DFT results

r²SCAN+rVV10 predicts that SrNH in Pnma has a volume per atom of 13.8 Å^3/atom.
DFT-PBE gives CsCl-type RuSi in Pm-3m a volume per atom of 12.7 Å^3/atom.
DFT-r2SCAN gives Tb2Mg3Ni2 in Cmmm a volume per atom of 21.4 Å^3/atom. When Tb2Mg3Ni2 (Cmmm) is measured, the volume is 22.04 Å³/atom (295 K, diffraction).
DFT-r2SCAN predicts that Tb5Ni2Bi in I4/mcm has a volume per atom of 24.9 Å^3/atom.